Calculated properties

Within DFT (PBEsol), NaY3S3TeSe (P-6) is found to have a mean atomic volume of 37.4 A^3/atom.

GeSiO4 (Pmn21) was studied in WC (remark: doubtful: it includes the strain energy of another functional's geometry), where its formation energy equals -2.20 eV per atom.

Within DFT (PBE), Mg3SSe2 (Imm2) is found to have a bulk elastic modulus of 49 GPa.

Pb2HfTiO6 (P4mm) (at 15 GPa) was studied in PET-OMat-S (machine-learned potential), where its mean atomic volume equals 12.5 A^3/atom.

Within LDA+SOC, clausthalite (lead selenide) (-3% uniaxial strain along [111], other dimensions held) is found to have a calculated band gap of 0.00 eV. As measured, unstrained PbSe (Fm-3m) has a band gap of 0.27 eV (powder, diffuse reflectance).

Within DFT (PBEsol), La2FeAlO6 (P4/mmm) (at 3 GPa) is found to have a net magnetization of 0.25 Bohr magnetons per atom.

Within MACE-MPA-0 (machine-learned potential), B4 magnesium sulfide (started as wurtzite) is found to have a bulk elastic modulus of 55 GPa. As measured, MgS (Fm-3m) has a bulk modulus of 78.9 GPa (powder, high-pressure equation of state).

Within r2SCAN meta-GGA, HfTiCSi (R3m) (+4.5% biaxial strain in the (0001) plane) (remark: doubtful) is found to have a ΔE vs. the undeformed cell of 41.31 meV/atom.

Within DFT-LDA, MoP (molybdenum phosphide) (P-6m2) (at 5 GPa) is found to have a N(E) within ~0.2 eV of E_F of 0.361 states/eV per atom and an avg. Fermi velocity v_F of 6.617 10⁵ m/s.

A sheet of InS (+3% biaxial strain in its plane) was studied in DFT (PBEsol), where its E_vac − E_CBM equals 4.82 eV.

Co3GeSnS2 (R-3m) (spins ferromagnetic) was studied in DFT (PBEsol), where its formation energy equals -0.41 eV per atom.

Within LAK, Pb2HfSnO6 (Amm2) is found to have a conduction-band effective mass of 0.34 m_0.

Within DFT (PBE), a 2D form of WMoS2Se2 (+2.25% biaxial strain in its plane) is found to have a reciprocal of the direction-averaged inverse hole effective mass of 1.874 m_0, a ΔE vs. the undeformed cell of 14.40 meV/atom and an average in-plane stress σ_2D (+ tensile, − compressive) of 3.211 N/m.

Ni2PCl (P3m1) was studied in revTPSS, where its N(E) within ~0.2 eV of E_F equals 0.933 states/eV per atom, its avg. Fermi velocity v_F equals 1.431 10⁵ m/s, its spin polarization near the Fermi level equals -59.22 % and its largest local spin magnetic moment μ_spin equals 0.646 μB.

NbPtNi (Imm2) was studied in DFT (PBE), where its N(E) within ~0.2 eV of E_F equals 0.692 states/eV per atom and its avg. Fermi velocity v_F equals 4.544 10⁵ m/s.

W3MoO12 (P4mm) (+1.5% biaxial strain in the (001) plane, other dimensions held) was studied in DFT (PBEsol), where its direction-averaged in-plane stress σ_ip (positive for tension) equals 7.651 GPa.

Within DFT (PBEsol), Nb3Mo3C4 (P4mm) (at 7.5 GPa) is found to have a mean atomic volume of 11.7 A^3/atom.

Within PBE+D3(BJ), CaCO3 (calcium carbonate) (Pnma) (remark: doubtful) is found to have a reciprocal of the direction-averaged inverse hole effective mass of 2.890 m_0.

Within DFT (PBEsol), MgCdZnSe3 (P3m1) is found to have a reciprocal of the direction-averaged inverse hole effective mass of 0.280 m_0, a Voigt–Reuss–Hill shear modulus of 17.89 GPa, an E_Hill of 48.30 GPa, an elastic modulus C11 of 81.94 GPa and an elastic modulus C12 of 40.74 GPa.

Within DFT-LDA, antiperovskite Ca3PbO (Pm-3m) (remark: doubtful) is found to have a lowest q = 0 optical phonon frequency ν_opt (minus sign if imaginary) of 105.7 cm-1.

Within DFT (PBE), Mo2Re2S7Se (P3m1) is found to have a N(E) within ~0.4 eV of E_F of 0.440 states/eV per atom.

Within MACE-MPA-0 (machine-learned potential), RuPdTiSi6 (P3m1) is found to have a bulk elastic modulus of 106 GPa.

NbMoRuCo (Pmmm) (-1% biaxial strain in the (100) plane) was studied in DFT (PBEsol), where its N(E) within ~0.2 eV of E_F equals 1.099 states/eV per atom, its avg. Fermi velocity v_F equals 4.459 10⁵ m/s, its ΔE vs. the undeformed cell equals 2.357 meV/atom and its direction-averaged in-plane stress σ_ip (positive for tension) equals -2.668 GPa.

Within r2SCAN meta-GGA, CoPdMn (P-3m1) (remark: not the ground state) is found to have a net magnetization of 1.90 Bohr magnetons per atom.

Within HSEsol, Na2Si2O5 (sodium disilicate) (P4/mmm) is found to have a calculated minimum vertical band gap of 4.283 eV.

MgZn4O5 (I-4m2) (-0.75% uniaxial strain along [001]) was studied in rigid-ion Morse (force field), where its mean atomic volume equals 11.7 A^3/atom.

Within DFT (PBE), xenotime yttrium phosphate (I41/amd) is found to have a mass density of 4.156 g/cm3, a mean distance to the closest neighbouring atom of 1.685 angstrom, a cell parameter a of 6.965 angstrom, a length of lattice vector c of 6.057 angstrom and a ⟨d⟩ from the P site to its 4 NNs of 1.555 angstrom. Experiment gives it a density of 4.307 g/cm³ (xenotime (zircon type), 299 K, X-ray density, X-ray diffraction) and a = 6.894, c = 6.052 Å (tetragonal).

Within PW91, a sheet of WTe2 (-0.8% uniaxial strain in its plane, at right angles to a shortest lattice vector) is found to have an E_vac − E_CBM of 3.68 eV.

B2NAs (P-4m2) (-1.5% uniaxial strain along [001]) was studied in DFT (PBE), where its cell parameter a equals 3.008 angstrom, its length of lattice vector c equals 4.241 angstrom, its mass density equals 4.784 g/cm3, its mean distance to the closest neighbouring atom equals 1.784 angstrom, its minimum first-shell distance around N equals 1.718 angstrom and its longest N bond length in the first coordination shell equals 1.718 angstrom.

Within MACE-MPA-0 (machine-learned potential), SrMnSn2 (I4/mmm) (remark: not the ground state) is found to have a bulk elastic modulus of 34 GPa.

Y3Si2I (P-3m1) was studied in DFT (PBEsol), where its formation energy equals -0.91 eV per atom.

Within PBE0@PBE, Zn10SSe8Te (Cm) (-3% biaxial strain in the (001) plane, other dimensions held) is found to have a calculated minimum vertical band gap of 2.815 eV.